Computed values

At the PBE+D4 level, an atomically thin sheet of As2Se3 (P21/c) (2L) shows an ionization potential of 5.07 eV. According to r²SCAN+rVV10, a sheet of GeCrTe3 (R-3) (2 layers) has an electron affinity of 4.58 eV. At the DFT (LDA) level, AuRuGe2 (Pmn21) shows a density of states within about 0.2 eV of the Fermi level of 0.339 states/eV per atom. At the DFT (PBEsol) level, Cu2Y4NaKS8 (Amm2) shows a density of 3.880 g/cm³, a mean distance to the nearest neighbour of 2.542 Å, a lattice constant a of 13.49 Å, a lattice constant b of 3.878 Å, a lattice constant c of 13.11 Å and a mean distance from K to its 6 nearest neighbours of 3.117 Å. According to RPBE, a (1 1 0)-oriented PbCl2 surface (Fm-3m) (9.8 Å thick) (remark: doubtful: it includes the strain energy of another functional's geometry) has a surface energy of -0.01 J/m². At the DFT (PBE) level, Sn2GeC3N8 (Pm) shows a mean distance from C to its 4 nearest neighbours of 1.578 Å. According to LAK, Pb2SSe (R-3m) has a calculated widest gap near the Fermi level of 1.094 eV and a calculated gap between filled and empty levels of 1.094 eV. When PbS0.5Se0.5 (alloy, Fm-3m) is measured, the band gap is 0.33 eV (300 K). At the DFT (PBEsol) level, GaScAlYN4 (Cm) shows a mean electron effective mass of 0.43 electron masses. According to DFT (LDA), Bi at the Nb position in NbHfN2 (P-3m1) (1 of 8 replaced) has a lattice constant a of 3.056 Å, a lattice constant c of 10.89 Å, a mean distance from the doped site to its 6 nearest neighbours of 2.394 Å and a change in volume per atom of 3.053 %. At the DFT (PBE) level, La2ScFeO6 (P-6m2) (remark: not the ground state) shows a lattice constant a of 3.815 Å, a lattice constant c of 11.77 Å, a density of 5.313 g/cm³, a mean distance to the nearest neighbour of 2.083 Å and a shortest distance between two atoms of 1.839 Å. According to PET-OMat-S (machine-learned potential), SnGeSi5C5 (Cm) has a formation energy of 0.55 eV per atom. According to DFT (r2SCAN), the (11-20) surface of Ti2InC (P63/mmc) (6.2 Å film) (remark: doubtful: it includes the strain energy of another functional's geometry) has a surface energy of 2.32 J/m². At the DFT (LDA) level, a sheet of rhombohedral CrCl3 (R-3) (2 layers) shows a largest spin moment on one atom of 3.124 μB. At the HSE06@PBE level, ZnMgO2 (Amm2) shows a calculated widest gap near the Fermi level of 3.477 eV and a calculated gap between filled and empty levels of 3.477 eV. Experiment gives Mg0.5Zn0.5O (alloy) a band gap of 4.5 eV (film). According to LDA (VWN), Zn substituting for Al in rock-salt AlAs (Fm-3m) (12.5% Zn) (remark: doubtful: the k-mesh, or the interpolation on it, may be too coarse) has a density of states within about 0.4 eV of the Fermi level of 0.413 states/eV per atom. According to MACE-MPA-0 (machine-learned potential), SnTiNa4O6 (C2) has a formation energy of -2.18 eV per atom.